DFT results

| crystal | symmetry | system | functional | remark | result | experiment |
|---|---|---|---|---|---|---|
| Be2YN2Br | P-6m2 | Se on the Br site (Se(Br)), 1 in 4 | DFT-r2SCAN | - | substitution energy 1.01 eV | - |
| TaNb2Ge6 | C222 | - | MACE-MPA-0 (machine-learned potential) | - | shear modulus (Hill average) 113.0 GPa; Young's modulus (Hill average) 281.1 GPa; highest zone-centre vibration of the computed cell 248.6 cm⁻¹; energy of mixing from TaGe2 and NbGe2 in the P3212 structure 0.441 meV/atom | - |
| rutile-type MgF2 | - | Au on the Mg site (Au(Mg)), under +1.5% of biaxial strain in the (001) plane, 1 in 8 | DFT-r2SCAN | - | net spin moment of the cell 1 μB; largest spin moment on one atom 0.639 μB | - |
| β-Ga2O3 | C2/m | (001) surface, 16.8 Å film | DFT (LDA) | - | electron affinity 5.80 eV | Ga2O3 (C2/m): electron affinity 4 eV (approximate) |
| wurtzite GaN | P63mc | (10-10) surface, 11.2 Å film | HSE06@PBE | - | computed band gap 2.65 eV | bulk GaN (P63mc): band gap 3.36 eV (300 K, direct) |
| Zr4AgCu | C2/m | (100) surface, 11.4 Å film | DFT (LDA) | - | work function 4.20 eV | - |
| chalcopyrite LiInTe2(110) surface | I-42d | 13.8 Å film | DFT-PBE | - | ionization potential 5.60 eV | - |
| Mg2SnS3(010) surface | Immm | 8.2 Å film | DFT-HSE06 | - | computed smallest direct gap 1.807 eV | - |
| WS2 | P6_3/mmc | 2D slab, 2 layers | PBE+D3(BJ) | - | electron affinity 3.88 eV | WS2 (R3m): electron affinity 3.62 eV (film, 1 layer, inverse photoemission with UPS) |
| ferroelectric LiNbO3 | R3c | - | DFT (LDA) | - | computed band gap 3.46 eV | band gap 4.2 eV (trigonal, single crystal) |
| WGeSi | I4mm | neutral vacancy on the Ge sublattice (V(Ge)), 27-atom cell | DFT-PBE | - | density of states within about 0.4 eV of the Fermi level 0.348 states/eV per atom | - |
| zinc-blende GaP | F-43m | (110) surface, 11.7 Å film | DFT-PBEsol | - | ionization potential 5.35 eV | ionisation energy 6.01 eV ((110) face) |
| W2Mo2S7Te | P3m1 | P substituting for S (site 1 of 7), 1 in 21 | rVV10 | - | computed gap between filled and empty levels 0.000 eV | - |
| AuCd(11-20) surface | P-6m2 | 7.6 Å film | DFT-PBEsol | - | density of states within about 0.2 eV of the Fermi level 0.449 states/eV per atom | - |
| C15 ScAl2 | Fd-3m | Zr substituting for Sc, 1 in 8 | r2SCAN+SOC | - | substitution energy -0.23 eV | - |
| SrRuBi2 | C2/m | - | AM05 | doubtful | density of states within about 0.4 eV of the Fermi level 0.437 states/eV per atom | - |
| KSnAs(10-10) surface | P6_3mc | 10.7 Å film | DFT-PBEsol | - | surface energy 0.60 J/m² | - |
| ZnO(10-10) surface | - | 5.6 Å film | PW91 | - | computed smallest direct gap 1.332 eV | bulk ZnO (P63mc): band gap 3.37 eV (powder, 10 K, photoluminescence) |
| MoSTe | - | 2D slab | rSCAN | doubtful | electron affinity 4.91 eV | - |
| GeS2 | - | 2D slab | PBEsol+D3(BJ) | - | electron affinity 3.89 eV | - |
| Pt3TeSe5 | P3m1 | Bi substituting for Se (site 3 of 5), 1 in 20 | PBE+D3(BJ) | - | density of states within about 0.4 eV of the Fermi level 0.325 states/eV per atom | - |
| HfSeS | P-3m1 | As on the Se site (As(Se)) (site 1 of 2), 1 in 16 | r2SCAN+D3(BJ) | - | substitution energy 2.29 eV | - |
| Cd2InSbS4Br2 | Cm | - | PET-MAD-S 1.6 (machine-learned potential) | doubtful: the cell and its end members may not have kept one structure | energy of mixing from CdSbS2Br and CdInS2Br in the C2/m structure 42.91 meV/atom | - |
| hcp Pb(10-10) surface | - | 12.0 Å film | DFT-r2SCAN | doubtful | surface energy 0.30 J/m² | Pb (fcc, Fm-3m): mean surface energy 0.56 J/m² |
| Co2NiSi6 | P-3m1 | neutral Si on the Ni site (Si(Ni)), 36-atom cell, from the pure elements | MACE-MPA-0 (machine-learned potential) | - | formation energy 2.89 eV | - |
| ordered Si0.5Ge0.5(001) surface | C2/c | 5.6 Å film, hydrogen-capped | HSE06@PBE | - | computed smallest direct gap 2.837 eV | - |
| CaLaCu4Ge4 | C2/m | - | PET-OMAD-S (machine-learned potential) | - | formation energy -0.50 eV per atom | - |
| MoSiC2 | P63mc | (11-20) surface, 4.7 Å film | DFT-PBE | - | surface energy 1.71 J/m² | - |
| gamma-GaSe | - | 2D slab, 2 layers | DFT-r2SCAN | - | ionization potential 5.77 eV | GaSe (P-6m2): ionisation energy 5.4 eV (ultraviolet photoemission in ultrahigh vacuum) |
| ScZnAlO4(11-20) surface | R3m | 8.0 Å film | SevenNet-0 (machine-learned potential) | - | surface energy 1.06 J/m² | - |
| ScAlN2 | P4/mmm | (110) surface, 8.6 Å film | HSEsol | - | electron affinity 1.77 eV | - |
| NbTiN2(10-10) surface | P-3m1 | 5.0 Å film | AM05 | doubtful: it includes the strain energy of another functional's geometry | surface energy 2.07 J/m² | - |